[HSE] CuLaOTe (P4/nmm): theoretical band-gap energy = 2.2 eV; vs measured: band gap = 2.29 eV (powder, 293 K, diffuse reflectance)
[GGA-PBEsol] CrNb₃RuN₅ (Imm2): theoretical band-gap energy = 0.0 eV
[PBEsol+DMFT] Mn4FeRu3Ni4Ga4 (P-43m), +0.75% uniaxial strain along [111]: largest paramagnetic-state d-shell local moment at long times = 3.369 μ_B, max. instantaneous d moment = 3.571 μ_B
[rVV10] PdTa₂S₆ (C2/m), +2% equibiaxial strain in (100): cell volume per atom = 21 Å3/atom; vs measured: unstrained PdTa2S6 (C2/m): volume = 19.25 Å³/atom (diffraction)